Calculated properties

| compound | symmetry | system | method | remark | result | experimental value |
|---|---|---|---|---|---|---|
| manganese bismuthide | P63/mmc, no. 194 | +1.2% biaxial strain parallel to (0001) | rVV10 | - | cell volume per atom 24.0 Å^3/atom | unstrained MnBi (P63/mmc): volume 24.50 Å³/atom (diffraction) |
| WMoP2Cl2 | P-6m2, no. 187 | under an applied pressure of 6 GPa | PBE+D3(BJ) | - | cell parameter a 2.964 angstrom; c 12.29 angstrom; density 7.330 g/cm^3; mean distance to the closest neighbouring atom 2.473 angstrom; shortest P–neighbor distance in the first coordination shell 2.443 angstrom; longest P bond length in the first coordination shell 2.443 angstrom | - |
| La2YAlO6 | Fm-3m, no. 225 | - | MACE-MPA-0 (machine-learned potential) | - | cell volume per atom 13.2 Å^3/atom | - |
| hexagonal boron nitride | - | uniaxially strained by +1.5% along [0001] | rev-vdW-DF2 | - | cell parameter a 2.510 angstrom; c 6.646 angstrom; density 2.273 g/cm^3; mean distance to the closest neighbouring atom 1.449 angstrom; shortest N–neighbor distance in the first coordination shell 1.449 angstrom; longest N bond length in the first coordination shell 1.449 angstrom | unstrained BN (graphite-like, P63/mmc): density 2.25 g/cm³ (crystal specific gravity); unstrained BN (hexagonal (h-BN), P63/mmc): a = 2.5, c = 6.6 Å |
| ZnSiPSb | R3m, no. 160 | - | PBE+SOC | - | Fermi-level density of states 0.568 states/eV per atom; ⟨vF⟩ 4.310 10⁵ m/s | - |
| B3 zinc(II) oxide | - | - | MS2 | - | cell volume per atom 11.9 Å^3/atom | ZnO (P63mc): volume 11.80 Å³/atom (diffraction) |
| Li2ClBr | P3m1, no. 156 | +1% biaxial strain parallel to (0001) | B3LYP | - | calculated VBM–CBM gap 6.83 eV | - |
| LaScTa2O8 | Cm, no. 8 | - | DFT-PBE | - | CBM effective mass 1.50 m₀ | - |
| Zn3Se2Te | Imm2, no. 44 | - | DFT-PBE | - | CBM effective mass 0.08 m₀ | - |
| CoAgSi2 | Pmn21 | - | DFT-PBE | doubtful | cell parameter a 3.193 angstrom; length of lattice vector b 5.759 angstrom; c 6.199 angstrom | - |
| NaInW2O8 | P2 | - | DFT-PBEsol | - | formation energy per atom -2.11 eV atom⁻¹ | - |
| Ba2SrTi3O9 | P4mm, no. 99 | +1.5% biaxial strain parallel to (100) | DFT-PBE | - | CBM effective mass 0.66 m₀ | - |
| T2-MgAl2C2 | P-3m1, no. 164 | +2.4% (0001) biaxial strain, out-of-plane dimension fixed | GLLB-SC | - | directionally averaged hole effective mass (harmonic mean) 0.710 m₀ | - |
| Sn2S3Se | P3m1, no. 156 | +0.5% biaxial strain parallel to (0001) | PBE+D3(BJ) | - | CBM effective mass 0.35 m₀ | - |
| marcasite-type nickel diarsenide | - | uniaxially strained by +3.6% along [010] | DFT (r2SCAN) | - | average DOS within approximately ±0.2 eV of the Fermi level 0.395 states/eV per atom; energy difference ΔE with respect to the unstrained lattice 14.67 meV/atom; uniaxial stress (tension positive) 7.790 GPa | - |
| Sc3Ga2AlN6 | C2/m, no. 12 | - | PET-MAD-S 1.6 (machine-learned potential) | - | cell volume per atom 10.2 Å^3/atom | - |